compound; space group; case; theory; remark; result; experiment
titanite-type CaGe2O5; C2/c; O vacancy, site 4e at 0 0.07 0.25; DD-RSH-CAM; further charges may be stable; "transition level above valence band (+2/0) 4.49 eV; transition level below conduction band (+2/0) 1.88 eV; transition level above valence band (0/-2) 5.36 eV; transition level below conduction band (0/-2) 1.00 eV"; -
BiSb7Te12; #12; -; r2SCAN+rVV10; -; "energy above hull 0.0 meV/atom; cohesive energy 2.76 eV/atom; density 6.50 g/cm³; formation energy with spin-orbit coupling -0.134 eV/atom"; -
AgTiO(AsO4); C2/c; (100) surface, ending in O over O and AgTiOAs; r2SCAN meta-GGA; -; computed gap at face 1.80 eV; -
A-La2O3; -; Ge_La–v_La pair; r2SCAN meta-GGA; "some electrons of Ge_La–v_La(-6) may be the host's own; Ge_La–v_La(-6) may not be converged; Ge_La–v_La can rearrange into a lower defect; the host may rearrange around Ge_La–v_La(-6)"; metastable transition level above valence band (-5/-6) 3.90 eV; -
B1 HfN (111) surface; -; terminated by half a plane of Hf over N; r2SCAN meta-GGA; -; outer atoms move out from slab middle (Hf) -0.20 Å; -
BaGeSiS4; #11; K_Ba, in the growth that favours it most; r2SCAN+rVV10 with HSE06 band edges; further charges may be stable; formation energy with Fermi level in mid gap 0.03 eV; -
Sc2W3O12; Pbcn; interstitial Sc; r2SCAN with HSE06 band edges; further charges may be stable; "unpaired electrons (charge +3) 0.00; unpaired electrons (charge +2) 1; unpaired electrons (charge -1) 2"; -
ZnxCu1−xO (x = 0.938); #186; random mixed crystal; r2SCAN meta-GGA; -; mean sizes of spin moments in atomic spheres (Cu) 0.65 μB; -
Ca2PtGa; R3m; -; r2SCAN+rVV10; -; "exfoliation energy 42.0 meV/Å²; exfoliation energy 170 meV/atom; layer states at Fermi level 0.83 per eV per atom; layer work function 2.69 eV; layer thickness between outermost nuclei 3.46 Å"; -
BaLaCuS3 (100) surface; #62; terminated by S over S (out of LaS), La (out of LaS) and Cu, from the bulk band edges; HSE06 hybrid DFT; -; ionization potential 7.16 eV; -
ordered GaAs0.875P0.125; #216; H_i; r2SCAN with HSE06 band edges; -; "transition level above valence band (+1/-1) 0.91 eV; transition level below conduction band (+1/-1) 0.58 eV"; -
open-framework Si (Si24); -; -; r2SCAN meta-GGA; -; volume 21.7 Å³ per atom; Si (Fd-3m): volume 20.02 Å³/atom (298 K, diffraction)